First-principles data

Ca2H2Te (P-3m1, no. 164) was studied in the study of doping limits (r²SCAN, against HSE06's band edges), where its p-type doping limit relative to the valence band maximum equals 1.61 eV, its depth of the n-type pinning level below the bottom of the conduction band equals -0.26 eV and its larger of the doping-limit offsets EC − E_lim(n) and E_lim(p) − EV equals 1.61 eV. aluminum-doped 4H-SiC with a doping concentration of 10^19.9 cm⁻³, grown at 1900 °C and anion share 1 was studied in HSE06 defect energies in mass action, where its log₁₀ of the hole density in cm⁻³ equals 18.78, its log10 of the compensating charge density in cm⁻³ equals 16.62 and its μ − μ_sat equals -0.0377 eV. K2ZnO2 (Ibam) was studied in an optimally tuned hybrid with spin-orbit coupling, where its calculated band gap Eg equals 4.93 eV. the Cd primary knock-on atom in GaP strained by −2% was studied in PBEsol with the dimer method, where its barrier to recombination equals 0.423 eV. Ge in Si(001) at −3.5% strain under As at Δμ = −0.13 eV was studied in our DFT code (LDA), where its surface energy γ equals 0.468 J m⁻², its chemical potential for surface clearing equals -0.940 eV, its average surface stress equals 1.81 N/m, its phase-boundary distance equals 0.81 eV and its energy change on segregation equals 0.00547 eV. a (010)-oriented Be2SrSi2O7 surface (Pmn2_1, no. 31) was studied in DFT-r2SCAN, where its ionization potential (IP) equals 6.65 eV. Within DFT-r2SCAN, Ir2CaB2 (Fddd, no. 70) is found to have a volume per atom of 14.6 Å3/atom. In experiments on Ir2CaB2 (Fddd), the volume is 14.59 Å³/atom (diffraction). Within our DFT code (LDA, rigid bands), CN|Si2|CN at +2% strain with 20×10¹² holes per cm² is found to have an energy-gap Stark shift of -8 meV, a VG of -6.40 V and a t_CET of 1.74 nm. Within DFT-r2SCAN, Bi3ReO8 (I213) is found to have a density of 8.05 g/cc, an energy relative to competing phases of -69 meV atom⁻¹ and a cohesive energy Ec of 4.63 eV/atom. Within r²SCAN+rVV10, a (013)-oriented ordered ThGe0.5Si1.5 surface (Imm2, no. 44) is found to have a surface formation energy of 1.03 J m⁻². Within DFT-PBE, a (001)-oriented In3Hg3As4Se2 surface (P-4m2, no. 115) (a different cut) is found to have a surface formation energy of 0.77 J m⁻². Br/Si6/H with a hole density of 2.4×10¹³ cm⁻² under 1.5% tensile strain was studied in DFT-r2SCAN, where its energy-gap Stark shift equals -32 meV, its VG equals -2.64 V and its t_CET equals 1.40 nm. Within DFT-PBEsol, ThPa9 (P4/nmm) is found to have a net spin moment of 0.00 Bohr magnetons per atom. GaAs containing 10^20.18 Be atoms/cm³, grown at 900 °C and anion richness 0.5 (0 = anion-poor, 1 = anion-rich) was studied in VASP (PBEsol) (remark: in holes, at the solubility limit), where its doping limit in cm⁻³ (log10) equals 20.77. The (001) surface of BaCo2Ge2 (I4/mmm) (no spin) was studied in DFT-PBE, where its work function Φ equals 1.46 eV. tetragonal Na3SbS4 (ion: Na, by: vacancy) was studied in the learned potential PET-MAD (on structures that it relaxed and DFT didn't), where its activation energy for Na vacancy hopping (machine-learned force field) equals 0.00 eV and its ML-potential V_Na diffusion barrier E_mig for transport in all three directions equals 0.14 eV. rhombohedral CsGeBr3 (R3m) was studied in r²SCAN+rVV10, where its E_f equals -1.24 eV/atom. Within our DFT code (LDA), Pt on H on 1-plane ZnS on GaP(110) is found to have an energy barrier for electrons of 2.00 eV, a log10 of the mid-gap state density of 13.76 per eV and cm², a W_sep of 2.02 J m⁻² and an interface slope parameter S of 0.21. The (001) surface of TlCuAl2Te4 (I-4m2) (atoms: as cut) was studied in HSE06, with the vacuum from r²SCAN+rVV10, where its E_vac − E_VBM (HSE06) equals 2.96 eV and its electron affinity (EA) from the HSE06 hybrid functional equals 1.70 eV. Within DFT-r2SCAN, the (100) surface of BaLuPt2 (P21/m) is found to have a work function Φ of 1.68 eV. TiBe (Pm-3m) was studied in DFT-r2SCAN, where its E_f equals -0.16 eV/atom. Within r²SCAN+rVV10, SrSn3S4 (R3) is found to have a density of 4.50 g/cc and a cohesive energy Ec of 4.07 eV/atom. Within DFT-PBEsol, BaNa4O3 (P3m1, no. 156) is found to have an E_f of -1.53 eV/atom. Within DFT-PBE, ordered Ba0.5Ca0.5Si (Pmmn, no. 59) is found to have a volume per atom of 27.6 Å3/atom.